Calculated properties

At the r2SCAN+SOC level, AuAg4 (space group I4/m) (at 10 gigapascals) shows a volume of 16.1 Å3/atom.

According to r2SCAN meta-GGA, SrZnOTe (space group P63mc) (biaxial ε_∥ = +1.5%, (10-10) plane) has a volume of 23.9 Å3/atom.

According to r2SCAN meta-GGA, HgZn5S4Te2 (space group R3) has a volume of 23.4 Å3/atom.

According to BLYP, metacinnabar (mercury(II) sulfide) (under uniaxial strain of +1% in the [001] direction) has a volume of 29.1 Å3/atom. Experiment gives unstrained HgS (F-43m) a volume of 25.05 Å³/atom (diffraction).

At the PET-OMat-S+D3(BJ) (machine-learned potential) level, trirutile-type magnesium ditantalate (biaxial ε_∥ = +3%, (001) plane) shows a volume of 12.0 Å3/atom. When unstrained MgTa2O6 (P42/mnm) is measured, the volume is 11.38 Å³/atom (diffraction).

At the PET-OMat-S (machine-learned potential) level, TiRuSi (space group I4mm) shows a volume of 14.1 Å3/atom. When TiRuSi (Ima2) is measured, the volume is 14.16 Å³/atom (diffraction).

At the MACE-MPA-0 (machine-learned potential) level, TiAuAl (space group P-6m2) shows a volume of 16.9 Å3/atom.

At the r2SCAN meta-GGA level, BaAs (space group P-6m2) shows a volume of 36.5 Å3/atom.

At the OFR2 level, AuSnBi (space group F-43m) shows a volume of 26.5 Å3/atom.

At the GGA-PBEsol level, In2Sb (space group C2/m) shows a volume of 26.4 Å3/atom.

At the HSE06 hybrid DFT level, AuPd (space group Pmmn) shows a volume of 16.2 Å3/atom.

According to HSEsol, Mg3ZnCd (space group Imm2) (at 1.5 GPa) has a volume of 20.1 Å3/atom.

According to GGA-PBEsol, TiTaVRh (space group F-43m) has a volume of 14.8 Å3/atom.

According to GGA-PBEsol, Si2CGe (space group Pmn21) (under uniaxial strain of -1.2% in the [010] direction) has a volume of 14.6 Å3/atom.

According to rigid-ion Morse (force field), ordered Mg0.5Zn0.5O (space group P-4m2) (under uniaxial strain of -2% in the [001] direction) has a volume of 11.9 Å3/atom.

At the MACE-MPA-0 (machine-learned potential) level, LaGe2 (space group R-3m) shows a volume of 25.6 Å3/atom.

According to rev-vdW-DF2, AlB2N3 (space group Cm) (at 4 gigapascals) has a volume of 8.5 Å3/atom.

At the HSE06 hybrid DFT level, Rh2InSn (space group P4/mmm) shows a volume of 16.5 Å3/atom.

At the MACE-MPA-0 (machine-learned potential) level, AcLuTe3 (space group Cmcm) shows a volume of 34.6 Å3/atom.

At the GGA-PBEsol level, CuAlBr4 (cuprous aluminum tetrabromide) (space group I-4) shows a volume of 28.7 Å3/atom. In experiments on CuAlBr4 (P-42c), the volume is 29.04 Å³/atom (293 K, diffraction).

According to mBEEF, Ti6RuTe2 (space group P-62m) has a volume of 17.5 Å3/atom.

At the GGA-PBEsol level, AlN (aluminium nitride) shows a volume of 10.5 Å3/atom. Measurements on AlN (P63mc) find a volume of 10.43 Å³/atom (diffraction).

According to r2SCAN meta-GGA, MgPb5 (space group P-62m) has a volume of 29.6 Å3/atom.

According to GGA-PBEsol, Zr2Sn (space group I4/mmm) has a volume of 21.8 Å3/atom.

At the GGA-PBEsol level, Ca2STe (space group R3m) shows a volume of 36.0 Å3/atom.

At the HSE06 hybrid DFT level, Ti4TaWAl6 (space group C2/m) shows a volume of 15.9 Å3/atom.

At the DFT-LDA level, SrI2 (strontium diiodide) (space group R-3m) shows a volume of 42.0 Å3/atom. When SrI2 (Pbca) is measured, the volume is 41.18 Å³/atom (diffraction).

At the rev-vdW-DF2 level, Bi2Sn2O7 (bismuth tin oxide) (space group C2/m) (at 12 gigapascals) shows a volume of 12.5 Å3/atom.

According to rVV10, Fe2SiGe (space group P4/mmm) has a volume of 11.6 Å3/atom.

At the CHGNet 0.3.0 (machine-learned potential) level, GaAl2P2As (space group P3m1) (+0.75% biaxial strain in the (0001) plane) shows a volume of 21.7 Å3/atom.

According to mBEEF, Pb3HgTe4 (space group P4/mmm) has a volume of 32.7 Å3/atom.

At the HISS+SOC level, Ba2RuZnN (space group P4/mmm) shows a volume of 25.0 Å3/atom.